{"formula": "C5 Si4 Sn1", "sg": "P3m1", "xc": "GFN1-xTB (tight binding)", "V/N [Å3/atom]": 11.7}
{"formula": "Ta2Ir3Cu3", "sg": "P-4m2", "case": "at 15 GPa", "xc": "GGA-PBE", "V/N [Å3/atom]": 13.6}
{"formula": "H1 La1 O1", "sg": "Fddd", "case": "at 6 GPa", "xc": "GGA-PBE", "V/N [Å3/atom]": 16.5}
{"formula": "Fe3 Hg1 Ni4", "sg": "Pmmm", "case": "+0.8% biaxial strain in the (001) plane", "xc": "GGA-PBE", "V/N [Å3/atom]": 12.5}
{"formula": "In1 O3 Sc1", "sg": "Cm", "xc": "GGA-PBEsol", "V/N [Å3/atom]": 12.5}
{"formula": "Cd2SSe", "sg": "P-4m2", "case": "+1.5% biaxial strain in the (001) plane", "xc": "GGA-PBEsol", "V/N [Å3/atom]": 26.7}
{"formula": "NiCuSn2", "sg": "Pmma", "xc": "GGA-PBEsol", "V/N [Å3/atom]": 17.4}
{"formula": "alpha-quartz SiO2", "sg": "P3_221", "xc": "GGA-PBEsol", "V/N [Å3/atom]": 12.9, "expt.": "volume = 12.55 Å³/atom (diffraction)"}